Simulation summary

crystal & space group & case & functional & remark & result & experiment \\
\hline
Ba2CPNIBr & Cm & 1 + 1 superlattice & PET-OMat-S (machine-learned potential) & - & isotropic shear modulus μ (Hill approximation) 6.58 GPa; isotropic Young's modulus in the Voigt–Reuss–Hill (VRH) scheme 17.61 GPa; maximum zone-centre phonon frequency ω$_{max}$ of the modelled cell 1869 cm-1; Hill-averaged Poisson ratio 0.339; aggregate compressional wave velocity V$_P$ 2.692 km s⁻¹; shear sound speed (polycrystalline) 1.328 km s⁻¹ & - \\
AlB2-type chromium diboride & - & - & DFT (LDA) & - & electronic density of states near the Fermi level (within about 0.4 eV) 0.866 states/eV per atom; maximum local spin moment 0.000 μB; spin polarization around the Fermi energy 36.53 % & ordered moment = 0.5 μB (hexagonal C32 (AlB2-type), single crystal, for Cr, neutron scattering) \\
rhombohedral TaWS$_4$ & R3m & (1+1) SL & optB88-vdW & doubtful: it includes the strain energy of another functional's geometry & heat of formation -1.09 eV per atom & - \\
tetragonal NbRu$_2$Zn & P4/mmm & - & DFT (r2SCAN) & - & calculated band gap E$_g$ 0.00 eV & - \\
tetragonal InN (indium(III) nitride) & P4$_2$/mnm & - & DFT (LDA) & - & atomic volume 15.7 Å3/atom & InN (P63mc): volume = 15.39 Å³/atom (diffraction) \\
hexagonal Ti$_{10}$VCr & P$\bar{6}$2m & (1+1) SL & SevenNet-0 (machine-learned potential) & - & heat of formation 0.02 eV per atom & - \\
rhombohedral CuCrTe$_2$ & R$\bar{3}$m & - & DFT (LDA) & doubtful: it includes the strain energy of another functional's geometry & heat of formation 0.34 eV per atom & - \\
tetragonal Zr$_2$PtCo$_3$Si$_4$ & P$\bar{4}$m2 & - & DFT (PBEsol) & - & electronic density of states near the Fermi level (within about 0.4 eV) 0.503 states/eV per atom & - \\
triclinic Lu$_2$TaNbO$_8$ & P$\bar{1}$ & (2+2) SL & hybrid DFT (HSE06) & - & directional harmonic mean hole mass ⟨1/m$_h$*⟩⁻¹ 1.687 m₀ & - \\
orthorhombic FeReAu$_2$Ga$_4$ & Pmm2 & (1+1) SL & PBEsol+DMFT & - & long-time d-shell moment in the paramagnet (maximum over sites) 1.241 μB; largest unscreened (instantaneous) d-shell local moment 2.058 μB; quasiparticle mass enhancement 1/Z 2.101 & - \\
tetragonal Y$_3$PtZn$_2$ & P4/mmm & - & PET-OMat-S (machine-learned potential) & - & isotropic shear modulus μ (Hill approximation) 34.71 GPa; isotropic Young's modulus in the Voigt–Reuss–Hill (VRH) scheme 89.51 GPa; elastic stiffness coefficient c$_{11}$ 114.3 GPa; elastic stiffness coefficient c$_{12}$ 53.83 GPa; elastic stiffness coefficient c$_{13}$ 50.24 GPa; elastic stiffness coefficient c$_{33}$ 102.3 GPa & - \\
monoclinic CaBiSbO$_4$ & Cm & (1+1) SL & TASK & - & median optical transition energy 7.897 eV & - \\
monoclinic Pt$_2$InGaSi$_2$ & P2$_1$/m & (2+2) SL & DFT (PBEsol) & - & atomic volume 17.6 Å3/atom & - \\
tetragonal Sc$_2$AuTl & P4/mmm & - & hybrid DFT (HSE06) & - & atomic volume 21.3 Å3/atom & - \\
rhombohedral TaRhCuPt$_3$ & R3m & - & hybrid DFT (HSE06) & - & electronic density of states near the Fermi level (within about 0.4 eV) 0.512 states/eV per atom & - \\
CuInBr4 & I-4 & - & PET-OMAD-S (machine-learned potential) & - & atomic volume 30.9 Å3/atom & - \\
CsNaZn2AsP & Pm & 2 + 2 superlattice & DFT (PBEsol) & - & calculated band gap E$_g$ 0.32 eV & - \\
monoclinic Ca$_2$ZnCdP$_2$ & P2/m & (2+2) SL & HSE12 & - & median optical transition energy 4.180 eV & - \\
alpha-cristobalite SiO2 & P41212 & - & DD-RSH-CAM & - & calculated band gap E$_g$ 10.83 eV & SiO2 (phase not stated): band gap = 9.0 eV (300 K) \\
PuSn2 & P6/mmm & - & DFT (r2SCAN) & - & calculated band gap E$_g$ 0.00 eV & - \\
tetragonal La$_4$MgAgPb$_2$ & P4/mmm & (1+1) SL & DFT (r2SCAN) & - & electronic density of states near the Fermi level (within about 0.4 eV) 0.822 states/eV per atom & - \\
cubic Ti$_2$FeRh & Fm$\bar{3}$m & - & MACE-MPA-0 (machine-learned potential) & - & heat of formation -0.56 eV per atom & - \\
K6OSeS & No. 156 & 1/1 superlattice & DFT (LDA) & - & average electron effective mass 0.29 m₀ & - \\
AuAlS2 & P3m1 & - & hybrid DFT (HSE06) & - & directional harmonic mean hole mass ⟨1/m$_h$*⟩⁻¹ 0.542 m₀ & - \\
Mg4ZnHgAs4 & P3m1 & 2 + 2 superlattice & EV93 & - & calculated band gap E$_g$ 0.17 eV & - \\
hexagonal YPt$_2$Ge & P6$_3$/mmc & - & PET-OMat-S (machine-learned potential) & - & elastic stiffness coefficient c$_{44}$ 54.83 GPa; maximum zone-centre phonon frequency ω$_{max}$ of the modelled cell 172.3 cm-1; Hill-averaged Poisson ratio 0.351; aggregate compressional wave velocity V$_P$ 4.027 km s⁻¹; shear sound speed (polycrystalline) 1.931 km s⁻¹; θ$_D$ from the mean sound velocity 242.3 K & - \\
tetragonal Ba$_2$MgZnN & P4/mmm & - & DFT (r2SCAN) & - & atomic volume 27.6 Å3/atom & - \\
tetragonal SrCaMg$_2$Cu$_4$ & P4/mmm & (2+2) SL & DFT (LDA) & doubtful: it includes the strain energy of another functional's geometry & heat of formation 0.10 eV per atom & - \\
rhombohedral MoWB$_4$ & R3m & (1+1) SL & SevenNet-l3i5 (machine-learned potential) & - & isotropic shear modulus μ (Hill approximation) 133.7 GPa; isotropic Young's modulus in the Voigt–Reuss–Hill (VRH) scheme 353.6 GPa; maximum zone-centre phonon frequency ω$_{max}$ of the modelled cell 750.2 cm-1; Hill-averaged Poisson ratio 0.323; aggregate compressional wave velocity V$_P$ 7.275 km s⁻¹; shear sound speed (polycrystalline) 3.722 km s⁻¹ & - \\
orthorhombic Pd$_2$AlCu & Pmmm & (3+3) SL & hybrid DFT (HSE06) & - & electronic density of states near the Fermi level (within about 0.4 eV) 0.193 states/eV per atom & - \\
PdAg2Au2 & Pmmn & 2 + 2 superlattice & DFT (PBEsol) & doubtful & electronic density of states near the Fermi level (within about 0.4 eV) 0.306 states/eV per atom & - \\
Ba4SeSTe2 & No. 25 & - & MS1 & doubtful: it includes the strain energy of another functional's geometry & heat of formation -2.09 eV per atom & - \\